formula  space group  system  method  remark  result  experiment
rhombohedral ordered In0.5Ga1.5O3  R3  -  DFT (PBEsol)  -  lattice constant a 5.131 angstrom; lattice parameter c 13.68 angstrom; mass per unit volume 6.709 g/cm³; mean distance to the closest neighbouring atom 1.956 angstrom; min. In–1NN distance 2.082 angstrom; longest In bond length in the first coordination shell 2.260 angstrom  -
tetragonal Li2LaV2O7  I4/mmm  -  PBE+U  -  lattice constant a 3.855 angstrom; lattice parameter c 17.57 angstrom  -
Cs2TiCl6  Fm-3m  -  DFT (PBEsol)  doubtful  lattice constant a 10.20 angstrom  a = 10.235 Å (powder X-ray diffraction)
tetragonal Ba3TiO5  I4/mcm  ε_biax = -0.5% in the (110) plane  DFT (PBE)  -  lattice constant a 7.423 angstrom; lattice parameter c 11.92 angstrom; mass per unit volume 5.460 g/cm³; mean distance to the closest neighbouring atom 2.239 angstrom; min. O–1NN distance 1.824 angstrom; longest O bond length in the first coordination shell 2.980 angstrom  -
monoclinic Cd3S2Se  Cm  ε_biax = -0.75% in the (100) plane  DFT (PBEsol)  -  lattice constant a 15.57 angstrom; unit-cell edge length b 4.157 angstrom; lattice parameter c 9.884 angstrom; mass per unit volume 5.162 g/cm³; mean distance to the closest neighbouring atom 2.539 angstrom; min. Cd–1NN distance 2.517 angstrom  -
rhombohedral AlB4N4P  R3m  -  DFT (PBE)  -  lattice constant a 2.821 angstrom; lattice parameter c 34.91 angstrom; mass per unit volume 3.256 g/cm³; mean distance to the closest neighbouring atom 1.631 angstrom; min. P–1NN distance 1.826 angstrom; longest P bond length in the first coordination shell 1.971 angstrom  -
tetragonal FePt2Ni  P4/mmm  -  DFT (PBE)  -  lattice constant a 3.865 angstrom; lattice parameter c 3.683 angstrom; mass per unit volume 15.24 g/cm³; mean distance to the closest neighbouring atom 2.669 angstrom  a = 3.871, c = 3.635 Å (ferronickelplatinum), density 15.39 g/cm³ (ferronickelplatinum)
ThFe2  Fd-3m  at 9 GPa  DFT (r2SCAN)  -  lattice constant a 7.282 angstrom; mass per unit volume 11.83 g/cm³; mean distance to the closest neighbouring atom 2.723 angstrom; min. Fe–1NN distance 2.575 angstrom; longest Fe bond length in the first coordination shell 2.575 angstrom; volume change -7.716 %  -
L10 FePd  -  1.5 GPa  DFT (r2SCAN)  -  lattice constant a 2.702 angstrom; lattice parameter c 3.724 angstrom; mass per unit volume 9.912 g/cm³; mean distance to the closest neighbouring atom 2.668 angstrom  FePd (L1_0, P4/mmm) at ambient pressure: a = 2.73, c = 3.73 Å (small primitive tetragonal cell)
rhombohedral InAl2GaS6  R3  ε_biax = +3.6% in the (11-20) plane  DFT-LDA  -  lattice constant a 6.268 angstrom; lattice parameter c 17.13 angstrom; mass per unit volume 3.808 g/cm³; mean distance to the closest neighbouring atom 2.394 angstrom; min. Al–1NN distance 2.351 angstrom; longest Al bond length in the first coordination shell 2.542 angstrom  -
K4Cl3Br  Pmmm  +2.4% biaxial strain in the (010) plane  DFT-LDA  -  lattice constant a 3.784 angstrom; unit-cell edge length b 5.130 angstrom; lattice parameter c 10.68 angstrom; mass per unit volume 2.744 g/cm³; mean distance to the closest neighbouring atom 3.188 angstrom; min. K–1NN distance 3.187 angstrom  -
tetragonal Ag2CuTi  P4/mmm  16 GPa  DFT (PBEsol)  -  lattice constant a 3.758 angstrom; lattice parameter c 4.009 angstrom; mass per unit volume 9.595 g/cm³; mean distance to the closest neighbouring atom 2.657 angstrom; mean bond length between the Ti site and its 12 nearest neighbours 2.717 angstrom  -
rhombohedral Li7NbO6  R3  ε_biax = +1% in the (0001) plane  DFT (PBEsol)  -  lattice constant a 5.576 angstrom; lattice parameter c 14.43 angstrom; mass per unit volume 3.045 g/cm³; mean distance to the closest neighbouring atom 1.932 angstrom; min. Nb–1NN distance 1.982 angstrom; longest Nb bond length in the first coordination shell 2.035 angstrom  -
monoclinic MnFeGe2  P2_1  +0.8% strain applied along the [100] axis  DFT (PBE)  -  lattice constant a 4.747 angstrom; unit-cell edge length b 4.704 angstrom; lattice parameter c 4.705 angstrom; mass per unit volume 8.094 g/cm³; mean distance to the closest neighbouring atom 2.391 angstrom; min. Mn–1NN distance 2.416 angstrom  -
rhombohedral ordered Ga0.75In0.25N  R-3m  20 GPa  DFT (PBEsol)  -  lattice constant a 2.982 angstrom; lattice parameter c 29.38 angstrom; mass per unit volume 8.367 g/cm³; mean distance to the closest neighbouring atom 2.092 angstrom  -
1T-VTe2  P-3m1  -  PBE+D3(BJ)  -  lattice constant a 3.576 angstrom; lattice parameter c 6.360 angstrom; mass per unit volume 7.216 g/cm³; mean distance to the closest neighbouring atom 2.676 angstrom  a = 3.689, c = 6.405 Å (CdI2 type)